Computed values

We ran DFT-LDA on Tl on the K site (TlK) in cubic perovskite KNiF₃ (1/6 substitution) (remark: doubtful: it includes the strain energy of another functional's geometry) and found that its substitution energy E_sub is 2.70 eV.
We ran DFT-LDA on an atomically thin sheet of WS₂ (P6₃/mmc, No. 194) (thickness of 4 layers) and found that its electron affinity is 4.31 eV. When WS2 (R3m) is measured, the electron affinity is 3.62 eV (film, 1 layer, inverse photoemission with UPS).
We ran DFT-LDA on the (0001) surface of CoNi2 (P-3m1) (12.0 Å film) and found that its WF is 5.30 eV.
When MgHgZnTe₃(112̄0) (P3m1, No. 156) (4.5 Å thick film) is calculated with HSE06 hybrid DFT, the electron affinity is 3.05 eV.
We ran AM05 on Zr8SiCN6 (C2/m) and found that its ΔH_f is -1.51 eV/atom.
When a (111) film of NbZn3 (about 9 Å thick) is calculated with r2SCAN meta-GGA, the WF is 4.26 eV.
When CrNiTe₂(010) (Imm2, No. 44) (17.1 Å thick film) is calculated with GGA-PBE, the average distance from each atom to its closest neighbor is 2.649 Å, the extent of the slab's atomic coordinates along the surface normal is 16.86 Å and the closest atom–atom distance is 2.580 Å.
When CsCl-type CeTe(110) (10.6 Å thick film) is calculated with DFT-LDA, the density of states within about 0.2 eV of the Fermi energy is 4.261 states/eV per atom, the spin polarization near E_F is 78.60 % and the largest local magnetic moment (spin contribution) is 1.128 μB.
We ran GGA-PBEsol on Cs₂Ga₂Br₃Cl₃(110) (Fmm2, No. 42) (7.5 Å thick film) and found that its surface energy is 0.08 J m⁻².
We ran GGA-PBE on Na₃VO₄(100) (I4̄2m, No. 121) (10.0 Å thick film) and found that its electron affinity is 2.65 eV.
We ran GGA-PBE on β-Si₃N₄(0001) (4.4 Å thick film) and found that its ionization potential is 5.84 eV.
We ran GGA-PBEsol on zinc-blende SiGe(110) (F4̄3m, No. 216) (H-terminated 9.8 Å slab) and found that its surface formation energy with respect to the bulk and H₂ molecules is 0.244 J m⁻².
When β′-CuZn(110) (6.3 Å thick film) is calculated with PBEsol+D3(BJ) (remark: doubtful: it includes the strain energy of another functional's geometry), the surface energy is 2.26 J m⁻².
When a neutral vacant N site (VN) (next to 2 Hf and 4 Ti) in HfTiN (Cmmm, No. 65) (periodic cell with 24 atoms) is calculated with r2SCAN meta-GGA, the average outward relaxation of the first-neighbor shell around the defect is 0.046 Å and the maximum change in position of a host atom is 0.100 Å.
When the (100) surface of rutile-type ZrO2 (P42/mnm) (7.4 Å film) is calculated with HSE06@PBE, the theoretical E_gap is 5.45 eV. Experiment gives bulk ZrO2 (phase not stated) a band gap of 5.8 eV (indirect).
We ran DFT-LDA on the (11-20) surface of CuPt-ordered InGaSb2 (R3m) (6.6 Å film) and found that its WF is 4.83 eV.
We ran PBEsol+U on a neutral vacant O site (VO) (next to 1 Mo) in WMoO₆ (P4mm, No. 99) (periodic cell with 32 atoms) (remark: doubtful) and found that its M_tot per cell is 0.443 μB and its largest local magnetic moment (spin contribution) is 0.223 μB.
When GeSiN₂O (Cc, No. 9) is calculated with HSE06@PBE, the theoretical lowest direct bandgap is 5.434 eV.
When Mg substituting for Ga (site 2 of 2) in InGa2Al3N6 (P1) (1 in 4) is calculated with LAK (remark: doubtful: it includes the strain energy of another functional's geometry), the substitution energy E_sub is 1.45 eV.
When an atomically thin sheet of YVS₆ (Pm, No. 6) (thickness of 2 layers) is calculated with rev-vdW-DF2, the cleavage energy E_cl is 0.42 J m⁻².
When MgCdPbO₄ (Imma, No. 74) is calculated with DFT-LDA (remark: doubtful), the density of states within about 0.4 eV of the Fermi energy is 0.063 states/eV per atom.
We ran PW91 on the (110) surface of B2 AlPd (Pm-3m) (4.3 Å film) (remark: doubtful: it includes the strain energy of another functional's geometry) and found that its surface energy is 1.12 J m⁻².
When a neutral vacant Li site (VLi) in layered LiTiO₂ (28-atom supercell, referenced to the pure elements) is calculated with MACE-MPA-0 (machine-learned potential), the defect formation enthalpy ΔH_f is 1.11 eV.
When In substituting for Si in PbSiC2 (P-4m2) (1 in 8) is calculated with MACE-MPA-0 (machine-learned potential), the substitution energy E_sub is 2.73 eV.
When the (100) surface of stishovite (SiO₂) (P4₂/mnm, No. 136) (8.5 Å thick film) is calculated with GGA-PBE, the electron affinity is 4.08 eV. In the lab, SiO2 (phase not stated) shows an electron affinity of 0.9 eV.
When LiI(110) (Fm3̄m, No. 225) (8.5 Å thick film) is calculated with r2SCAN+D3(BJ), the ionization potential is 6.29 eV. When LiI (Fm-3m) is measured, the ionisation energy is 7.3 eV (photoemission threshold).
We ran GGA-PBE on LiNaAg₂O₂ (C2/c, No. 15) (remark: doubtful: the cell and its end members may not have kept one structure) and found that its formation energy referenced to the Ibam phases of LiAg₃O₂ and LiNa₃O₂ is -86.84 meV per atom.
When a neutral vacant Sb site (VSb) in zinc-blende BSb (periodic cell with 32 atoms) is calculated with GGA-PBE, the theoretical occupied-unoccupied gap is 0.000 eV.
When a (001) slab of TiSi₂ (~9 Å thick, outermost Ti replaced by Hf) is calculated with GGA-PBEsol, the WF is 3.40 eV.
We ran PET-MAD-S 1.6 (machine-learned potential) on CdHgSeTe (P3m1, No. 156) and found that its polycrystalline shear modulus in the Voigt-Reuss-Hill approximation is 13.36 GPa, its Young's modulus (Voigt–Reuss–Hill average) is 36.22 GPa, its elastic constant C11 is 60.17 GPa, its elastic constant C12 is 35.52 GPa, its elastic constant C13 is 28.19 GPa and its elastic constant C33 is 72.54 GPa.
When Pb on the Ga site (PbGa) in Ta₃Ga₂ (P4/mbm, No. 127) (1/12 substitution) is calculated with PET-OMat-S (machine-learned potential), the substitution energy E_sub is 2.94 eV.
When PtCdPb (F4̄3m, No. 216) is calculated with MACE-MPA-0 (machine-learned potential), the cell volume per atom is 24.3 Å^3/atom.